compound, space group, system, lab value, theory, remark, volume [A^3/atom]
diniobium carbide, P-3m1, -, -, DFT-HSE06, -, 13.9
ordered GaP₀.₅Sb₀.₅, R3m, +1.2% biaxial strain in the (0001) plane, -, r2SCAN+rVV10, -, 24.6
Ba2CdO3, Immm, -, -, DFT-PBEsol, -, 18.0
Mg₂CaSb₂, P-3m1, at 2 GPa, Mg2CaSb2 (P-3m1) at ambient pressure: volume 28.51 Å³/atom (diffraction), DFT-PBEsol, -, 26.7
ordered Co₂Si₀.₇₅Ge₀.₂₅, Pm-3m, -, -, DFT-r2SCAN, doubtful, 12.2
Mg₂SCl₂, P-3m1, -, -, r2SCAN+rVV10, -, 20.1
CsBrF₂, Pnnm, -, -, DFT-PBEsol, -, 27.3
TiSnHfSe₆, Cm, -, -, r2SCAN+D3(BJ), -, 25.2
AlIn₂Y₂N₅, R-3m, -, -, DFT-HSE06, -, 12.4
Ga₂Mn₃VC₂, P3m1, -, -, PET-OMat-S (machine-learned potential), -, 11.4
Al₅Ag₃, P4mm, -, -, DFT-PBEsol, -, 16.1
Ti2MoSb, P4/mmm, -, -, optB88-vdW, -, 17.6
PtCa₄, Pm-3m, -, -, PET-OMat-S (machine-learned potential), -, 36.4
LuPd2Sn, Fm-3m, -, volume 18.34 Å³/atom (diffraction), MACE-MPA-0 (machine-learned potential), -, 18.8
1T-hafnium disulfide, P-3m1, +1.5% biaxial strain in the (0001) plane, -, DFT (LDA), -, 21.0
NiYSi, P4/nmm, -, -, PET-OMat-S (machine-learned potential), -, 17.7
SnCu₄Ag, F-43m, -, -, optB86b-vdW, -, 14.4
Al2B4AsP5, Cm, -, -, DFT-r2SCAN, -, 14.8
ZrScGe₄, F-43m, -, -, DFT-PBEsol, -, 18.2
LiY2AuO2Te2, P-4m2, -, -, HISS, -, 19.7
Cu3As, Pm-3m, -, Cu3As (P-3c1): volume 13.48 Å³/atom (diffraction), DFT-HSE06, -, 24.2
Zr3InB, Pm-3m, -, -, DFT (LDA), -, 19.3
Sr2Ag3In, Cm, at 3 GPa, -, HSEsol+SOC, -, 24.5
BeGeSb₂, I-42d, -, -, DFT-PBEsol, -, 24.9